TaNbO₅ (Pm), +0.8% biaxial strain in the (001) plane | PBEsol | average volume per atom: 13.9 A^3/atom
VWO₅ (C2/c) | r2SCAN | average volume per atom: 14.2 A^3/atom
GaBP₂ (P4̄m2) | MACE-MPA-0 (machine-learned potential) | average volume per atom: 15.6 A^3/atom
Ag₃CuSn₂ (Amm2) | SevenNet-l3i5 (machine-learned potential) | average volume per atom: 19.4 A^3/atom
C7H6N2 (P21), at 1 GPa | PET-OMAD-S+D3(BJ) (machine-learned potential) | average volume per atom: 8.4 A^3/atom [experimental value: C7H6N2 (P21) at ambient pressure: volume = 9.55 Å³/atom (110 K, diffraction)]
HgFeRh₄Al₂ (P4/mmm) | r²SCAN+rVV10 | average volume per atom: 14.1 A^3/atom
BePb₄S₃Se₂ (I4/mmm) | r2SCAN | average volume per atom: 26.8 A^3/atom
Cu₂HgSnSe₂S₂ (Fmm2), +0.8% biaxial strain in the (001) plane | r2SCAN | average volume per atom: 23.1 A^3/atom